Simulation summary

We ran r2SCAN on the (010) surface of Sc2Hf3Ir3Cu2Sn2Sb3 [Imm2] and found that its surface energy is 1.64 J/m^2.

When CeTh₆ZrO₁₆ [No. 166] is calculated with r2SCAN, the mass per unit volume is 9.26 g/cm³, the energy relative to the most stable decomposition products is 35 meV atom⁻¹ and the cohesive energy is 7.83 eV/atom.

When Ti5Mo3 [Pmm2] is calculated with r2SCAN, the shear modulus is 24 GPa and the E-modulus is 68 GPa.

When 3R-MoS₂ is calculated with r2SCAN+D4, the bulk modulus B is 55 GPa. In the lab, it shows a bulk modulus of 49 GPa (3-layer polytype, powder, 300 K, synchrotron X-ray diffraction).

We ran r2SCAN on Li5CoN3 [C2221] and found that its heat of formation is -0.41 eV/atom.

We ran r2SCAN on HfPtSi [No. 62] and found that its bulk modulus B is 206 GPa.

When TiPd₆Ge [No. 225] is calculated with r2SCAN, the magnetic moment per atom is 0.00 μB per atom.

We ran r2SCAN on PtGaSi [No. 166] and found that its shear modulus is 23 GPa and its E-modulus is 65 GPa.